Calculated properties

Compound; Space group; Case; Functional; Remark; Result; expt.
Sr3ZrHfSnO9; Amm2; -; r2SCAN; doubtful: it includes the strain energy of another functional's geometry; formation energy -3.3 eV per atom; -
TiMo; -; thin (010)-oriented layer, t_film ≈ 12 Å, surface ∥ parent {110}_cubic; PBEsol; -; calculated band gap 0.0 eV; -
Hf₂ZrTiO₈; P-42m, no. 111; -; PBE; doubtful: the cell and its end members may not have kept one structure; energy of mixing from HfZrO4 and HfTiO4 in the Pban structure -7.194 meV/atom; -
ordered Sn₁.₅Si₁.₅N₄; P-6, no. 174; Ga replacing Si, on 1 of 6 sublattice sites; r2SCAN; -; largest spin moment on one atom 0.173 μB; -
hcp Sr(10-10) slab; P6₃/mmc, no. 194; 7.2 Å slab; r2SCAN; -; work function 2.6 eV; Sr (Fm-3m): work function = 2.74 eV (mean of literature values, surface cleanliness less certain)
Ba₂YTi₃O₈; P4/mmm, no. 123; neutral vacant O site (site 3 of 3), supercell size: 28 atoms; PBE; -; "mean outward shift of the defect site's first shell of neighbours 0.219 Å; largest shift of a host atom 0.241 Å"; -
ScAlN2; P3m1; (11-20) surface, 10.0 Å film; vdW-DF-C09; -; ionization energy 4.2 eV; -
rock-salt AgBr; -; -; B3LYP; -; calculated band gap 2.4 eV; band gap = 2.5 eV (powder, UV-vis diffuse reflectance)
ZrTiO4; P2/c; (010) surface, 11.0 Å film; HSE06; -; electron affinity 2.4 eV; -
Au₂In₄Ag₃Sn; Amm2, no. 38; -; PBEsol; -; "density 10.51 g/cm³; mean distance to the nearest neighbour 2.937 Å; lattice constant a 4.428 Å; lattice constant b 4.436 Å; lattice constant c 20.85 Å; mean distance from Sn to its 12 nearest neighbours 2.993 Å"; -
ordered Cd₀.₅Zn₀.₅O(11-20) slab; P3m1, no. 156; 6.9 Å slab; PBE; -; surface energy 0.6 J/m²; -
LiFe₆Si₂Ge₂; R3m, no. 160; -; PBEsol; -; "density of states within about 0.4 eV of the Fermi level 0.726 states/eV per atom; spin polarisation near the Fermi level -58.20 %; largest spin moment on one atom 1.563 μB; energy of mixing from LiFe6Ge4 and LiFe6Si4 in the R-3m structure 7.652 meV/atom"; -
ScGaAl2O6; R3; -; r2SCAN; -; "lattice constant a 4.975 Å; lattice constant c 13.25 Å"; -
ordered GeS₁.₄Se₀.₆; P3m1, no. 156; Sb replacing Se (site 2 of 3), on 1 of 12 sublattice sites; r2SCAN+D3(BJ)-ATM; doubtful: it includes the strain energy of another functional's geometry; substitution energy 0.5 eV; -
HfRu; -; (110) film, about 9 Å thick, with Zr for the outermost Hf; MS2; -; work function 4.4 eV; -
covellite CuS(0001) slab; -; 5.4 Å slab; PET-MAD-S 1.6 (machine-learned potential); -; surface energy 0.7 J/m²; -
corundum-type In₂S₃(0001) slab; -; 5.8 Å slab; PW91; doubtful: it includes the strain energy of another functional's geometry; surface energy 0.3 J/m²; -
BiSbSeTe2; R3m; sheet, 2 layers; PBEsol+D3(BJ); doubtful; electron affinity 4.6 eV; -
CuAuSn(001) slab; I4/mmm, no. 139; 19.2 Å slab; PBE; doubtful; density of states within about 0.2 eV of the Fermi level 0.338 states/eV per atom; -
AlBN₂(010) slab; Cm, no. 8; 6.8 Å slab; HSE06@PBE; -; calculated smallest direct gap 3.070 eV; -
SnSiO4; I-4; (100) surface, 13.1 Å film; LDA; -; calculated band gap 2.2 eV; -
Y2CSe; -; (11-20) film, about 7 Å thick (on the ordered crystal's own axes); PBEsol; -; electron affinity 2.6 eV; -
Sc₃AlInN₅; Cm, no. 8; -; PBEsol; -; volume 11 Å³ per atom; -
MgGeN₂; P3m1, no. 156; Ga replacing Ge, +1.6% biaxial strain in the (0001) plane (indexed on the ordered cell), 11.1% Ga doping; PBEsol; -; "lattice constant a 3.260 Å; lattice constant c 5.340 Å; mean distance from the doped site to its nearest neighbour 1.853 Å; change in volume per atom 0.246 %"; -
Ga₆TeSe₅; Cm, no. 8; nanosheet, 1L; LDA; doubtful; electron affinity 3.8 eV; -
La₄BiSb₃; Pm-3m, no. 221; Sn replacing Bi, on 1 of 4 sublattice sites; PBE; -; calculated gap between filled and empty levels 0.000 eV; -
Sr₂MoCrO₆; P4/mmm, no. 123; -; LDA; not the ground state; magnetic moment 0.2 μB per atom; -
B₃N₂P(11-20) slab; P3m1, no. 156; 4.1 Å slab; r2SCAN; doubtful: it includes the strain energy of another functional's geometry; surface energy 1.1 J/m²; -
YFe2Si2; I4/mmm; Sb substituting for Si, 1 in 10; LDA; doubtful: it includes the strain energy of another functional's geometry; substitution energy 1.4 eV; -
Mg3Se2S; Cmc21; -; PBEsol; -; "hole mass (harmonic mean over directions) 0.553 m_e; shear modulus (Hill average) 15.60 GPa; Young's modulus (Hill average) 42.50 GPa; highest zone-centre vibration of the computed cell 333.3 cm⁻¹; energy of mixing from MgSe and MgS in the P63mc structure 2.123 meV/atom; Poisson's ratio (Hill average) 0.362"; -
GaAl₄As₃Sb₂; Cm, no. 8; Si replacing Sb (site 1 of 2), on 1 of 6 sublattice sites; optB88-vdW; doubtful: it includes the strain energy of another functional's geometry; substitution energy 0.8 eV; -
WSiC₂; P3m1, no. 156; Cr replacing W (site 1 of 2), on 1 of 8 sublattice sites; PBEsol; -; "lattice constant a 3.085 Å; lattice constant c 10.97 Å; mean distance from the doped site to its 4 nearest neighbours 1.927 Å; change in volume per atom -1.061 %"; -